Q: What does HSE06@PBE give for a slab cut parallel to the (10-10) plane of CdSe (~11 Å thick, outermost Se replaced by S)?
A: The calculated minimum direct band gap is 2.064 eV.

Q: What does hybrid DFT (HSE06) give for the (101) surface plane of In2BaTe4 (P4/nbm) (13.6-Å-thick slab)?
A: The calculated minimum direct band gap is 1.783 eV.

Q: What does HISS give for RhAgRb2Cl6 (P-3m1)?
A: The calculated minimum direct band gap is 3.733 eV and the hole effective mass mh* harmonically averaged over directions is 2.340 m₀.

Q: What does DFT (PBEsol) give for the (11-20) surface plane of Ge3SeTe2 (P3m1) (4.1-Å-thick slab)?
A: The calculated minimum direct band gap is 0.607 eV.

Q: What does DFT (r2SCAN) give for the (001) surface plane of BeRbI3 (C2/m) (18.0-Å-thick slab)?
A: The calculated minimum direct band gap is 4.700 eV.

Q: What does DFT (PBEsol) give for the (100) surface plane of ordered YSc1.5Ga0.5N3 (C2/m) (13.7-Å-thick slab)?
A: The calculated minimum direct band gap is 0.273 eV.

Task: estimate the hybrid DFT (HSE06) result for the (11-20) surface of InBP2 (P3m1) (5.4 Å film).
Answer: calculated minimum direct band gap 0.785 eV

Task: estimate the hybrid DFT (HSE06) result for the (010) surface plane of LaSeO3F (P2_1/m) (14.7-Å-thick slab) (remark: doubtful: the cells may differ in a second way, such as a distortion that only some of them made, so their differences needn't come from the stated change).
Answer: calculated minimum direct band gap 5.635 eV

Task: estimate the HSE06+D3 result for an ultrathin sheet of Ga2Te5 (Cmc2_1) (2 layers thick).
Answer: calculated minimum direct band gap 1.480 eV
In experiments on Ga2Te5 (I4/m), the smallest direct gap is 1.36 eV (film, optical absorption corrected for scattering).

Task: estimate the BEEF-vdW result for the (010) surface plane of GaCuSTe (Cc) (12.0-Å-thick slab).
Answer: calculated minimum direct band gap 1.211 eV

Q: What does MGGAC give for the (10-10) surface of InAl2P2As (P63mc) (3.5 Å film)?
A: The calculated minimum direct band gap is 2.954 eV.

Q: What does HSE12 give for the (010) surface plane of SnGaBa2As (P2_1/m) (9.2-Å-thick slab)?
A: The calculated minimum direct band gap is 0.474 eV.

Q: What does HSEsol give for the (010) surface plane of Mg2BaS3 (Immm) (5.2-Å-thick slab)?
A: The calculated minimum direct band gap is 3.831 eV.

Task: estimate the hybrid DFT (HSE06) result for the (100) surface of Cd2Hg2ZnS5 (I-4m2) (8.1 Å film).
Answer: calculated minimum direct band gap 2.086 eV

Q: What does HISS give for the (001) surface plane of tetragonal MoBaO4 (9.5-Å-thick slab)?
A: The calculated minimum direct band gap is 6.362 eV.
As measured, bulk MoBaO4 (scheelite, I41/a) has an optical gap of 4.5 eV (powder, ball-milled 5 h at 500 rpm, crystallite size 24 nm, UV-Vis absorption).

Task: estimate the HSE06+D3(BJ) result for an ultrathin sheet of GeC (P2/m) (2 layers thick).
Answer: calculated minimum direct band gap 1.417 eV

Q: What does SG4 give for the (010) surface plane of CuLaSrSe3 (P2_1/m) (6.2-Å-thick slab)?
A: The calculated minimum direct band gap is 1.178 eV.

Task: estimate the hybrid DFT (HSE06) result for Al2Ge2O7 (P2_1/c).
Answer: calculated minimum direct band gap 5.418 eV

Q: What does r²SCAN+rVV10 give for wolframite-type MoMgO4?
A: The calculated minimum direct band gap is 2.954 eV.
Measurements on MoMgO4 (C2/m) find a band gap of 4.97 eV (single crystal, optical absorption edge).

Q: What does DFT (PBEsol) give for the (100) surface of Ga5NPAs3 (Imm2) (7.6 Å film)?
A: The calculated minimum direct band gap is 0.189 eV.

Task: estimate the r²SCAN+D3(BJ)-ATM result for an ultrathin sheet of Ga4In2Te3S3 (Cm) (2 layers thick).
Answer: calculated minimum direct band gap 1.383 eV

Task: estimate the HSE12 result for the (11-20) surface plane of AuCsF6 (R-3m) (4.0-Å-thick slab).
Answer: calculated minimum direct band gap 5.311 eV

Task: estimate the hybrid DFT (HSE06) result for the (010) surface plane of Ge3O4 (Pbam) (8.4-Å-thick slab).
Answer: calculated minimum direct band gap 2.820 eV

Q: What does HSE03 give for the (110) surface plane of PdCs2S2 (Cmc2_1) (10.6-Å-thick slab)?
A: The calculated minimum direct band gap is 1.089 eV.

Q: What does DFT (r2SCAN) give for the (101) surface plane of Ti5Te4 (I4/m) (3.4-Å-thick slab) (remark: doubtful: the gap is so narrow that the bands may be crossed or inverted)?
A: The calculated minimum direct band gap is 0.268 eV.

Task: estimate the rSCAN result for RbClF (I4/mmm).
Answer: calculated minimum direct band gap 3.616 eV

Task: estimate the hybrid DFT (HSE06) result for the (001) surface of BeP2 (P21/c) (10.3 Å film).
Answer: calculated minimum direct band gap 0.912 eV

Task: estimate the DFT (PBEsol) result for the (010) surface plane of Ga2SeTe2 (Cc) (14.0-Å-thick slab).
Answer: calculated minimum direct band gap 0.783 eV
When bulk Ga2SeTe2 (defect zincblende with ordered vacancy planes, F-43m) is measured, the band gap is 1.22 eV (optical transmission and reflectance).

Task: estimate the hybrid DFT (HSE06) result for the (10-10) surface plane of AlIrF6 (R-3) (4.3-Å-thick slab).
Answer: calculated minimum direct band gap 2.944 eV

Task: estimate the HSE12s result for the (100) surface plane of ZnSr2NAs (P2_1/m) (19.5-Å-thick slab).
Answer: calculated minimum direct band gap 1.086 eV

Task: estimate the DFT (r2SCAN) result for the (010) surface plane of Cs2GeSeTe (P2_1/m) (6.6-Å-thick slab).
Answer: calculated minimum direct band gap 1.850 eV

Task: estimate the r²SCAN+D3(BJ) result for the (11-20) surface of delafossite CuAlO2 (R-3m) (5.7 Å film).
Answer: calculated minimum direct band gap 1.882 eV